Pd3B2 (R-3c) by HSE06 -> calculated bandgap 0.00 eV
HfZr2NbN4 (R-3m), (11-20) surface, 4.8 Å film by r2SCAN+SOC -> calculated bandgap 0.00 eV
Ag1 Cu2 Pt1 (P4/mmm, #123) by HSE06 -> calculated bandgap 0.00 eV
La2Fe2Al2C (C2/m), (010) surface, 8.4 Å film by BEEF-vdW -> calculated bandgap 0.00 eV
Mg2AuSn (P4/mmm), (110) surface, 6.9 Å film by HSE03+SOC -> calculated bandgap 0.00 eV
(100)-oriented Bi2 U1 surface (P4/nmm, #129), 8.8 Å thick layer by PBEsol+SOC (remark: not the ground state) -> calculated bandgap 0.00 eV [experiment: bulk Bi2 U1 (P4/nmm): band gap = 0 eV (a metal, no gap)]
(100)-oriented Ge2 Ir2 Sr1 surface (I4/mmm, #139), 4.2 Å thick layer by r2SCAN -> calculated bandgap 0.00 eV
Hf3 Se10 Ti1 Zr1 (Cm, #8), atomically thin sheet, 2-layer-thick film by LDA (remark: doubtful: the gap is so narrow that the bands may be crossed or inverted) -> calculated bandgap 0.07 eV
(110)-oriented Cu1 Hf4 Rh1 surface (P4/mmm, #123), 9.0 Å thick layer by r2SCAN -> calculated bandgap 0.00 eV
InCdTiCl6 (P312), (11-20) surface, 6.6 Å film by HSE06 -> calculated bandgap 2.98 eV
Al1 Co2 Fe1 (I4/mmm, #139) by HSE06 -> calculated bandgap 0.00 eV
Ge1 Te2 (P4_12_12, #92) by AM05 -> calculated bandgap 0.32 eV [experiment: Ge1 Te2 (phase not stated): optical gap = 0.82 eV (film, annealed at 100 °C, partly crystallised, Tauc plot)]
Cu6 Hf1 Zr1 (R-3, #148) by HSE06 -> calculated bandgap 0.00 eV
Al1 Ga2 In1 S6 (C2/c, #15) by HSE06 -> calculated bandgap 2.28 eV
Si1 Te1 Zr1 (P4/nmm, #129), atomically thin sheet, layer count 1 by rev-vdW-DF2 -> calculated bandgap 0.00 eV
tetragonal GeO2 by SCAN -> calculated bandgap 2.16 eV [experiment: band gap = 4.68 eV (rutile, 10 K, optical absorption)]